First-principles data

When TlCuS in P4/nmm (temperature: 300) is calculated with Boltzmann equation in r²SCAN+rVV10, the mean relative spectral width of the phonon modes at 300 K from Boltzmann transport theory at the r²SCAN level is 20.07 %.
We ran r²SCAN on Nd2PdPtO5 in Pna21, orthorhombic and found that its ρ<sub>calc</sub> is 8.20 g/cm³ and its energy relative to the most stable decomposition products is 130 meV atom⁻¹.
We ran revTPSS on TaNbNi6 in P4/mmm and found that its volume per atom is 11.9 Å^3/atom.
We ran HSE06 on LiWRuRh in F-43m and found that its computed band gap E<sub>g</sub> is 0.00 eV.
We ran r²SCAN on Tb<sub>11</sub>CdAuGe<sub>8</sub>Si<sub>3</sub>O<sub>42</sub> in P-3m1 and found that its ρ<sub>calc</sub> is 7.73 g/cm³ and its energy relative to the most stable decomposition products is 52 meV atom⁻¹.
When Sc<sub>4</sub>Sb<sub>3</sub>Se in Cmmm is calculated with r²SCAN, the volume per atom is 24.2 Å^3/atom.
We ran r²SCAN on the (10-10) surface of ZrNb<sub>2</sub>C<sub>3</sub> in P6<sub>3</sub>/mmc and found that its E<sub>vac</sub> − E<sub>F</sub> is 3.79 eV.
We ran r²SCAN on Tl<sub>3</sub>MoF<sub>6</sub> in C2/m (remark: the magnetic order is undecided) and found that its total magnetic moment per atom is 0.30 Bohr magnetons per atom.
We ran r²SCAN+D4 on AgI in P3<sub>2</sub>21 and found that its volume per atom is 30.7 Å^3/atom. Experiment gives AgI (P6mm) a volume of 34.45 Å³/atom (diffraction).
When the (001) surface of BaMgPt<sub>2</sub>O<sub>6</sub> in C222<sub>1</sub> is calculated with r²SCAN, the E<sub>vac</sub> − E<sub>VBM</sub> is 2.23 eV.
We ran r²SCAN+rVV10 on Li<sub>3</sub>CoTa<sub>2</sub>O<sub>8</sub> in C2/m and found that its B<sub>0</sub> is 110 GPa.
We ran phonons at Γ and the response to a field (r²SCAN) on Pb<sub>5</sub>Bi<sub>4</sub>Sn<sub>2</sub>Te<sub>13</sub> in P-1 (temperature: 600, bands: hse06, carriers: electrons, doping: 19) and found that its effective polar phonon energy is 13 meV.
We ran r²SCAN on BaNiTe<sub>2</sub> in Cmcm and found that its computed band gap E<sub>g</sub> is 0.00 eV.
We ran r²SCANh on Zn<sub>4</sub>ZrMo<sub>6</sub>N<sub>12</sub> in P312 and found that its total magnetic moment per atom is 0.00 Bohr magnetons per atom.
When GaSn<sub>2</sub>Ge<sub>2</sub> in I-4 is calculated with G₀W₀@r²SCAN, the τ<sub>e</sub> at 2 eV (G₀W₀) is 12.6 fs, the electron inelastic mean free path λ at 2 eV in the G0W0 approximation is 14.9 nm, the electron inelastic mean free path λ at 5 eV in the G0W0 approximation is 2.7 nm, the τ<sub>h</sub> at 2 eV (G₀W₀) is 7.6 fs and the G0W0 hole inelastic mean free path at 2 eV is 7.3 nm.
We ran r²SCAN+rVV10 on In<sub>4</sub>O<sub>5</sub>(NO<sub>3</sub>)<sub>2</sub> in C2/c and found that its shear modulus G is 20 GPa and its Young's modulus is 50 GPa.